Computed values

Sr2MgH6 [P-3m1] by r²SCAN => bulk elastic modulus 47 GPa
NSiTi₃ [No. 63], interstitial silver atom by r²SCAN => relaxation volume Ω_rel of an interstitial silver atom 25.8 Å³, net cell magnetic moment change ΔM for one added Ag atom 0.00 Bohr magnetons
wolframite-type ScNbO4 [P2/c] by fully quasi-harmonic phonons in HSE06 (with r2SCAN's k-mesh correction) => HSE06 fully quasi-harmonic mean linear CTE at 300 K 4.6 ×10⁻⁶ K⁻¹
CoNi₇Si₈ [No. 2] by r2SCAN+rVV10 => calculated E_g 0.00 eV
Ni2GaGe3 [C2221] by r²SCAN => mean energy for a set of vacant lattice sites 0.98 eV
C₂In₂Nb₃Ta [No. 156], (01-11) surface plane by r2SCAN+rVV10 => surface energy γ 2.28 J/m²
vacancy-ordered double perovskite Cl₆K₂Ti by HSE => calculated direct gap E_g^dir 3.41 eV
LaO₁₆Ti₇ [No. 71] by r2SCANh => average volume per atom 11.1 Å3/atom
GaHf₂N [No. 194] by r²SCAN => calculated density 11.92 g/cc, formation energy with respect to competing phases 46 meV/atom, cohesive energy 6.35 eV/atom, density of states at the Fermi level 0.31 per eV per atom
CdNSc₃ [No. 221] by HSE => calculated E_g 0.00 eV
B2 CaCd [Pm-3m], (110) surface by r2SCAN+rVV10 => work function 3.26 eV
InAsSe [Pm] by r2SCAN+rVV10 => calculated density 4.89 g/cc, formation energy with respect to competing phases 71 meV/atom, cohesive energy 3.19 eV/atom
K6CdO4 [P63mc] by DD-RSH-CAM with spin-orbit coupling => calculated DD-RSH-CAM minimum direct gap minus fundamental gap 0.02 eV
MnP-type PtGe [Pnma] by r²SCAN => E_form -0.48 eV/atom; vs experiment: formation enthalpy -91 kJ/mol (by direct synthesis calorimetry)
Ag₃PS₄ [No. 31], interstitial cobalt atom by r2SCAN, against HSE06's band edges => position of the defect's donor level below E_CBM 1.24 eV, defect acceptor level above the valence band edge 2.00 eV, deepest defect energy level (above the VBM or below the CBM, whichever is closer) 1.01 eV
GeTe₄Zr [No. 36] by r2SCAN+rVV10 => calculated density 6.23 g/cc, formation energy with respect to competing phases -25 meV/atom, cohesive energy 3.94 eV/atom
RhRu₃ [No. 194], (10-10) surface plane by r²SCAN => work function 4.87 eV
Cu₈Sn [No. 139] by r²SCAN => average volume per atom 12.6 Å3/atom
BaInPd₂ [No. 62] by r²SCAN => E_form -0.66 eV/atom
La₂Pt₃Si [No. 25] by r²SCAN => bulk elastic modulus 110 GPa
BaMn₂O₄ [No. 11] by r2SCAN+rVV10 => rigidity modulus 41 GPa, E-modulus 109 GPa
Co₆Fe [No. 12], (40-1) surface plane by r²SCAN => work function 4.85 eV
HfCo3Si2 [C2/m] by r²SCAN => bulk elastic modulus 193 GPa
Hf₃Ni₂Zr₂ [No. 12] by r²SCAN => rigidity modulus 45 GPa, E-modulus 121 GPa
Be₃Nb₂Si [No. 69] by LAK => average volume per atom 12.4 Å3/atom
SmBi2O4Br [P4/mmm], S on Br's site by the study of a defect (r2SCAN, against HSE06's band edges, with one trapped carrier's self-interaction removed) => mid-gap defect formation energy in the most favourable chemical-potential limit 1.19 eV
ZnInAlO4 [Cmcm], Ru on Zn's site by the study of a defect in HSE06 (in r2SCAN's lattice) => HSE06 donor charge transition level below the conduction band minimum 1.28 eV, deepest defect transition level measured from the nearer of the VBM and CBM (HSE06) 1.65 eV
Li2MgSnS4 [I-4] by HSE => calculated direct gap E_g^dir 3.67 eV, calculated fundamental gap including spin–orbit effects 3.65 eV, calculated density 2.65 g/cc, formation energy with respect to competing phases -13 meV/atom
CuGe₁₅Se₈Te₈ [No. 1] by r²SCAN => average volume per atom 26.1 Å3/atom
Cu3Co9O16 [C222] by r2SCAN+U => rigidity modulus 86 GPa, E-modulus 227 GPa
AgCuHgSiSe4 [I-4], interstitial Br by the study of a defect (r2SCAN, against HSE06's band edges) => mid-gap defect formation energy in the most favourable chemical-potential limit 2.19 eV, interstitial formation energy at mid-gap (elemental reference) 1.11 eV
BiInTe [No. 62], (101) surface plane by r2SCAN+rVV10 => surface energy γ 0.51 J/m²